Calculated properties

Si4CGe3 in P-4m2 / AM05 / atomic volume: 18.2 A^3/atom
CsRb2BiF6 in R3 / SevenNet-l3i5 (machine-learned potential) / atomic volume: 23.8 A^3/atom
AlSe in R-3m / vdW-DF2 / atomic volume: 27.8 A^3/atom
epsilon-TiO, +1.5% isotropic strain within the (0001) plane / rSCAN / atomic volume: 10.5 A^3/atom; vs measured: unstrained TiO (Fm-3m): volume = 9.11 Å³/atom (diffraction)
rock-salt MgTe / optB88-vdW / atomic volume: 27.2 A^3/atom; vs measured: MgTe (P63mc): volume = 33.00 Å³/atom (diffraction)
Sc2ZrN3 in Immm, -1.5% strain applied along the [010] axis / LDA / atomic volume: 11.0 A^3/atom
HfNbO4 in I-4m2, under an applied pressure of 16 GPa / vdW-DF3-opt2 / atomic volume: 12.0 A^3/atom
Rb2LuScS4 in P-3m1 / optB86b-vdW / atomic volume: 24.8 A^3/atom
Ir in I4/mmm / GFN1-xTB (tight binding) / atomic volume: 15.5 A^3/atom; vs measured: Ir (Fm-3m): volume = 14.15 Å³/atom (diffraction)
Bi2O2S in P-3m1 / r2SCAN / atomic volume: 18.5 A^3/atom
LaHF2 in R3m / HSE06+D3 / atomic volume: 13.0 A^3/atom
CdSnZn2Te4 in I-4, -0.75% strain applied along the [001] axis / r²SCAN+D3(BJ)-ATM / atomic volume: 33.6 A^3/atom